Computed values

BEEF-vdW gives hexagonal Co3Ta (P63/mmc) a V/N of 12.1 A^3/atom. In experiments on Co3Ta (Pm-3m), the volume is 12.36 Å³/atom (diffraction).
MEAM (force field) predicts that A15 PtV3 (Pm-3n) (-2% (001) biaxial strain) has a V/N of 13.7 A^3/atom. In the lab, unstrained PtV3 (Pm-3n) shows a volume of 13.95 Å³/atom (diffraction).
DFT (PBEsol) predicts that monoclinic Ti2HfInN4 (P2/m) has a V/N of 10.7 A^3/atom.
DFT (PBEsol) gives trigonal Ti2WTa3C6 (P-3m1) (-1% axial strain in the [11-20] direction) a V/N of 10.4 A^3/atom.
PET-OMat-S (machine-learned potential) gives orthorhombic Al8Cu3NiRu4 (Amm2) (+0.5% (010) biaxial strain) a V/N of 13.4 A^3/atom.
r2SCAN meta-GGA predicts that tetragonal Ni4PtCo4 (I4/mmm) (-1.2% axial strain in the [100] direction) has a V/N of 11.1 A^3/atom.
GAM gives TiCo4Ir3 (I4/mmm) (at 9 GPa) (remark: doubtful) a V/N of 12.6 A^3/atom.
MACE-MPA-0 (machine-learned potential) predicts that SrCr7O12 (Im-3) has a V/N of 10.5 A^3/atom.
DFT (PBEsol) predicts that In2Ga3Al2P7 (R3m) has a V/N of 21.7 A^3/atom.
HSE06 hybrid DFT predicts that orthorhombic W2ZrHfSi2 (Amm2) has a V/N of 16.8 A^3/atom.
DFT (PBEsol) predicts that rhombohedral In3Ga4P5As2 (R3m) (-1.5% (0001) biaxial strain) has a V/N of 22.6 A^3/atom.
LAK predicts that cubic YB6 (Pm-3m) (+2% (110) biaxial strain) has a V/N of 10.1 A^3/atom.
MACE-MPA-0 (machine-learned potential) gives cubic ErPb2SbO6 (Fm-3m) a V/N of 14.7 A^3/atom.
DFT (PBEsol) gives tetragonal Pt5Y2P2 (P4/mmm) a V/N of 16.6 A^3/atom.
MACE-MPA-0 (machine-learned potential) predicts that Sr4CuAuSb2 (P4/mmm) has a V/N of 30.9 A^3/atom.
BEEF-vdW predicts that orthorhombic CS2 (Pnma) has a V/N of 31.8 A^3/atom.
EAM (force field) predicts that orthorhombic Al3NiTi2 (Cmmm) (remark: doubtful: it relaxed to a cell whose proportions differ from the given one's by over 8%) has a V/N of 16.1 A^3/atom.
MACE-MPA-0 (machine-learned potential) predicts that cubic AlCo2Mn (Fm-3m) (-1.6% (110) biaxial strain) has a V/N of 11.4 A^3/atom.
DFT-LDA predicts that rhombohedral Cu6Ir (R-3m) has a V/N of 11.5 A^3/atom.
DFT (PBEsol) gives tetragonal Pd8Mo (I4/mmm) (-1.5% (001) biaxial strain) a V/N of 14.4 A^3/atom.
PET-OMat-S (machine-learned potential) gives tetragonal Cu2NiCo3 (P4mm) a V/N of 11.2 A^3/atom.
r2SCAN meta-GGA predicts that tetragonal NbCo2Ge2 (P4/mbm) has a V/N of 13.1 A^3/atom.
sX-LDA predicts that NaCl-type BaO has a V/N of 19.9 A^3/atom.
WC predicts that hcp Pd has a V/N of 14.8 A^3/atom. In experiments on Pd (Fm-3m), the volume is 14.75 Å³/atom (diffraction).